DFT results

rock-salt InP (Fm-3m)
functional: DFT (PBEsol)
remark: doubtful
λ: 0.852

Sc$_{3}$ZrN$_{4}$ (Cmmm)
functional: DFT (r2SCAN)
λ: 0.284
electron MFP at 300 K: 15.90 nm

ZrHfAlC (P-3m1)
functional: DFT (PBEsol)
remark: doubtful
λ: 0.223

ZrMoN (P4/nmm), uniaxial [110] strain of +1%
functional: DFT (r2SCAN)
λ: 0.495
electron MFP at 300 K: 7.042 nm

HfNi4Cu (F-43m), on the lattice of TaNi4Cu
functional: DFT (PBEsol)
λ: 0.168
electron MFP at 300 K: 8.959 nm

TaW$_{2}$Nb (Pm), same cell size and shape as TaW$_{2}$Mo
functional: DFT (r2SCAN)
λ: 0.370
electron MFP at 300 K: 11.73 nm

antiperovskite Lu$_{3}$InN (Pm-3m)
functional: DFT (PBEsol)
λ: 0.206
electron MFP at 300 K: 10.84 nm

V$_{6}$CuPd (Pm-3)
functional: DFT (r2SCAN)
remark: doubtful
λ: 1.641
electron MFP at 300 K: 0.864 nm

YCuIn (C2/m)
functional: DFT (r2SCAN)
λ: 0.398
electron MFP at 300 K: 5.963 nm

LuPd2Sn (Fm-3m), on the lattice of ScPd2Sn
functional: DFT (r2SCAN)
λ: 0.633
electron MFP at 300 K: 5.056 nm
experiment: unstrained LuPd2Sn (Fm-3m): electron–phonon coupling constant 0.58 (polycrystal, by McMillan's formula, inverted McMillan formula from Tc and the Debye temperature)

Hf$_{2}$CN (Pnnm)
functional: DFT (PBEsol)
λ: 0.545
electron MFP at 300 K: 4.965 nm

aluminum (Fm-3m), sheared by +2.25% between the [001] and [110] axes
functional: DFT (PBEsol)
λ: 0.414
electron MFP at 300 K: 22.59 nm
experiment: unstrained Al (Fm-3m): electron–phonon coupling constant 0.38 (by McMillan's formula, inverted McMillan formula from Tc and the Debye temperature)

cubic dizirconium carbide (Fd-3m)
functional: DFT (PBEsol)
λ: 0.140
electron MFP at 300 K: 16.33 nm

Ti$_{2}$SiGe$_{3}$ (C2)
functional: DFT (r2SCAN)
λ: 0.310
electron MFP at 300 K: 11.00 nm

Sc2TiN (Immm), on the lattice of Sc2ZrN
functional: DFT (PBEsol)
λ: 0.434
electron MFP at 300 K: 2.785 nm

rock-salt ZrN (Fm-3m), +0.8% biaxial strain in the (110) plane
functional: DFT (PBEsol)
λ: 0.705
electron MFP at 300 K: 5.825 nm
experiment: unstrained ZrN (Fm-3m): electron–phonon coupling constant 0.6266 (by McMillan's formula)

TiIn (P2$_{1}$/m)
functional: DFT (r2SCAN)
λ: 0.415
electron MFP at 300 K: 3.756 nm

C15 ZrCo$_{2}$
functional: DFT (r2SCAN)
λ: 0.559
electron MFP at 300 K: 2.068 nm

Ti$_{2}$NbSn (Cmcm)
functional: DFT (r2SCAN)
λ: 0.492
electron MFP at 300 K: 2.564 nm

TaVMo2 (C2/m)
functional: DFT (r2SCAN)
λ: 0.416
electron MFP at 300 K: 9.113 nm

hcp magnesium metal, uniaxial [11-20] strain of -2.4%
functional: DFT (PBEsol)
λ: 0.238
electron MFP at 300 K: 26.41 nm
experiment: unstrained Mg (hcp, P63/mmc): electron–phonon coupling constant 0.29 (tunnelling, proximity tunnel effect)

TiTaAl4 (Amm2)
functional: DFT (r2SCAN)
λ: 0.301
electron MFP at 300 K: 9.707 nm

Nb$_{2}$TiMo (Cmm2)
functional: DFT (r2SCAN)
λ: 1.434
electron MFP at 300 K: 1.792 nm
experiment: Nb2TiMo (alloy, Im-3m): electron–phonon coupling constant 0.55 (by McMillan's formula, McMillan formula from Tc and Debye temperature)

Ir$_{2}$MgGa (Fm-3m)
functional: DFT (PBEsol)
λ: 0.122
electron MFP at 300 K: 38.25 nm

MgSc2Ga (Fm-3m)
functional: DFT (r2SCAN)
λ: 0.191
electron MFP at 300 K: 7.155 nm

MoRu$_{7}$ (Fmm2)
functional: DFT (r2SCAN)
λ: 0.500
electron MFP at 300 K: 6.889 nm

Zr$_{4}$CN$_{3}$ (Pm)
functional: DFT (r2SCAN)
λ: 0.651
electron MFP at 300 K: 2.949 nm

Zr$_{2}$RuSi$_{2}$ (Immm)
functional: DFT (r2SCAN)
λ: 0.408
electron MFP at 300 K: 4.875 nm

Mg$_{2}$GaSi (Amm2)
functional: DFT (r2SCAN)
λ: 0.215
electron MFP at 300 K: 24.74 nm

MoRhCu (Imm2)
functional: DFT (PBEsol)
remark: doubtful
λ: 0.606
electron MFP at 300 K: 4.675 nm

marcasite-type copper diselenide
functional: DFT (r2SCAN)
λ: 0.458
electron MFP at 300 K: 5.509 nm

Ag5Al3 (Cmmm)
functional: DFT (PBEsol)
λ: 0.275
electron MFP at 300 K: 17.39 nm